DFT results

Task: estimate the PBEsol+DMFT at 600 K, paramagnetic result for Li2Cr3NbO8 in P63mc.
Answer: largest equal-time local moment ⟨m_z²⟩^(1/2) from dynamical mean-field theory (DMFT) 3.05 μ_B, largest PM-state long-lived site magnetic moment along one axis calculated with DMFT 2.9 μ_B and paramagnetic bandgap E$_{g}$ calculated with DMFT 2.4 eV

Q: What does DFT (r2SCAN) give for MAX-phase CGeTi$_{2}$?
A: The bulk modulus B is 167 GPa.
In experiments on it, the bulk modulus is 211 GPa (298 K, compression).

Task: estimate the DFT (r2SCAN) result for Mn2IrP2 in P42/nmc.
Answer: largest local moment 3.43 μ_B, magnetization 0.00 T, magnitude of the spin polarization at the Fermi level 0.0 % and E(lowest non-FM order) − E(FM) -74.3 meV per magnetic atom

Q: What does DFT (r2SCAN) give for Bi$_{2}$Gd$_{6}$Mn in P-62m?
A: The mass per unit volume is 8.74 g/cc, the decomposition energy ΔE$_{d}$ (compound minus competing phases) is -75 meV/atom, the cohesive energy E$_{c}$ is 4.17 eV atom⁻¹ and the density of states at the Fermi energy is 0.38 per eV per atom.

Task: estimate the DFT (r2SCAN) result for KCoMn2O6 in P63/mcm.
Answer: V/N 13.3 Å³/atom

Q: What does DFT (PBE) give for yttrium monohydride (YH) in P4/mmm?
A: The mass per unit volume is 4.24 g/cc, the cohesive energy E$_{c}$ is 3.71 eV atom⁻¹ and the density of states at the Fermi energy is 0.68 per eV per atom.

Q: What does DFT (PBE) give for vanadium(III) oxyfluoride (VOF) in P4$_{2}$/m?
A: The mass per unit volume is 4.27 g/cc, the decomposition energy ΔE$_{d}$ (compound minus competing phases) is -1 meV/atom, the cohesive energy E$_{c}$ is 5.76 eV atom⁻¹ and the density of states at the Fermi energy is 0.39 per eV per atom.
As measured, VOF (rutile, P42/mnm) has a density of 4.41 g/cm³ (X-ray density, X-ray cell).

Q: What does Boltzmann equation in PET-MAD (on a structure that the potential relaxed and DFT didn't) give for KCuTiSe3 in Cmc21 (temperature: 300)?
A: The mean phonon thermal conductivity κ$_{ph}$ at room temperature from the Peierls-Boltzmann equation with a learned interatomic potential is 1.30 W m⁻¹ K⁻¹, the MLIP-BTE lattice thermal conductivity κ$_{L}$ in the best-conducting direction at room temperature is 2.60 W m⁻¹ K⁻¹, the Boltzmann-transport lattice thermal conductivity κ$_{l}$ along the poorest-conducting direction at room temperature from a machine-learned force field is 0.40 W m⁻¹ K⁻¹, the ratio of κ$_{L}$ along the most conductive direction to that along the least conductive at room temperature (Boltzmann transport, ML interatomic potential) is 6.36, the κ$_{L}$,avg (300 K, isotopically pure, BTE, MLIP) is 1.30 W m⁻¹ K⁻¹ and the mean relative phonon linewidth at room temperature (BTE, machine-learning potential) is 4.5 %.

Task: estimate the r2SCAN+rVV10 result for Be$_{3}$CsI$_{5}$Se in P2$_{1}$.
Answer: total magnetic moment per atom 0.00 Bohr magnetons per atom

Q: What does DFT (PBE) give for Be$_{15}$Sc$_{2}$Zn$_{2}$ in R-3m?
A: The mass per unit volume is 3.09 g/cc, the cohesive energy E$_{c}$ is 3.64 eV atom⁻¹ and the density of states at the Fermi energy is 0.21 per eV per atom.

Task: estimate the DFT (r2SCAN) result for GaLi$_{2}$Pd in F-43m.
Answer: mass per unit volume 5.71 g/cc, cohesive energy E$_{c}$ 3.06 eV atom⁻¹ and density of states at the Fermi energy 0.34 per eV per atom

Q: What does DFT (PBE) give for Cd$_{3}$Cs$_{2}$Se$_{4}$ in Ibam?
A: The V/N is 34.3 Å³/atom.

Task: estimate the DFT (r2SCAN) result for Cu2ZnGeSe4 in Pc.
Answer: mass per unit volume 5.54 g/cc and cohesive energy E$_{c}$ 3.34 eV atom⁻¹
In experiments on Cu2ZnGeSe4 (tetragonal stannite, I-42m), the density is 5.54 g/cm³ (calculated from X-ray cell).

Q: What does DFT (PBE) give for hexagonal Tm2NiAs2 in P6_3/mmc?
A: The mass per unit volume is 9.06 g/cc, the decomposition energy ΔE$_{d}$ (compound minus competing phases) is 10 meV/atom and the density of states at the Fermi energy is 0.27 per eV per atom.

Task: estimate the r2SCAN+U result for Nd2NiO4 in I4/mmm.
Answer: V/N 12.9 Å³/atom
In experiments on it, the volume is 12.96 Å³/atom (diffraction).

Q: What does r2SCAN0 give for BeF$_{6}$Mg$_{2}$ in P312?
A: The calculated smallest valence-to-conduction band separation at the same k-point is 11.55 eV, the mass per unit volume is 3.39 g/cc and the decomposition energy ΔE$_{d}$ (compound minus competing phases) is 129 meV/atom.

Task: estimate the r2SCAN+rVV10 result for CaLu$_{2}$Te$_{4}$ in C2/m.
Answer: mass per unit volume 6.46 g/cc and cohesive energy E$_{c}$ 4.71 eV atom⁻¹
As measured, CaLu2Te4 (rhombohedral) has a density of 6.42 g/cm³.

Q: What does r2SCAN+rVV10 give for Ba(OH)$_{2}$·H$_{2}$O in Pmc2$_{1}$?
A: The V/N is 9.9 Å³/atom.

Q: What does DFT (PBE) give for Cd$_{2}$Ce$_{2}$Ga$_{6}$Sb$_{9}$ in P-3m1?
A: The V/N is 30.9 Å³/atom.

Q: What does hybrid DFT (HSE06) give for CaGaGe in P6$_{3}$/mmc?
A: The calculated band gap is 0.00 eV.

Task: estimate the hybrid DFT (HSE06) result for NaS$_{4}$YZr in P2/m.
Answer: calculated band gap 2.01 eV

Task: estimate the DFT (PBE) result for trirutile F$_{6}$Fe$_{2}$Li in P4$_{2}$/mnm.
Answer: mass per unit volume 3.74 g/cc, decomposition energy ΔE$_{d}$ (compound minus competing phases) -33 meV/atom and cohesive energy E$_{c}$ 4.36 eV atom⁻¹

Q: What does DFT (r2SCAN) give for NiSi$_{3}$U$_{2}$ in P6/mmm?
A: The calculated band gap is 0.00 eV.

Task: estimate the DFT (r2SCAN) result for LiAl(CO3)2 in R-3.
Answer: E$_{f}$ -2.10 eV atom⁻¹